compound; symmetry; case; method; result
MgPtZn; Cmcm; -; DFT-r2SCAN; cell volume per atom 15.6 Å^3/atom
Hf3Mn2Ga6; Pmmn; -; DFT-r2SCAN; net magnetic moment μ 0.00 μB per atom
La2C2Se; C2/c; (31-1) surface plane; DFT-r2SCAN; surface energy 0.61 J/m^2
Sc4TlS2; Cmcm; (023) surface; r2SCAN+rVV10; work function φ 3.28 eV
Li2CoSi4O10; P212121; -; r2SCAN+U; E_form -2.74 eV/atom
MoRuP; Pnma; -; DFT-r2SCAN; "G 124 GPa; Young's modulus 324 GPa"
MnSb2Se4; C2/m; -; r2SCAN+rVV10; "G 13 GPa; Young's modulus 33 GPa"
Sr3Ga2N4; Pnna; -; DFT-HSE06; "computed smallest valence-to-conduction band separation at the same k-point 2.82 eV; computed band gap in the presence of spin-orbit coupling 2.81 eV"
BiMg2O2(PO4); Cmcm; -; a hybrid's calculation of manganese's light (HSE06 ΔSCF on r2SCAN+U's structure, scaled to measurement); luminescence energy of divalent manganese 1.56 eV
TiVN; P4/nmm; (001) surface; the study of adsorption in HSE06+D4 (starting from r2SCAN's structures); "HSE06+D4 adsorption energy of hydrogen 0.22 eV; ΔE_ads(OH) at the HSE06-D4 level -0.50 eV; E_ads(H) − E_ads(OH) (HSE06+D4) 0.73 eV"
SmNi2Sb2; P4/nmm; (100) surface, no spin; DFT-r2SCAN; work function φ 4.16 eV
Co3Te8; R-3; (10-11) surface; DFT-r2SCAN; r2SCAN energy change on adsorption of H2 without dissociation -0.10 eV
Pt5SiSb; P4/mmm; (001) surface; DFT-r2SCAN; work function φ 4.63 eV
Ca3Ga2Si2; Immm; -; DFT-r2SCAN; E_form -0.61 eV/atom
Zr4O; R-3; -; DFT-PBEsol; bulk elastic modulus 131 GPa
TiAl3-type TaGa3; -; (112) surface plane; RPBE; ΔE_ads of undissociated H2O at the RPBE level -0.37 eV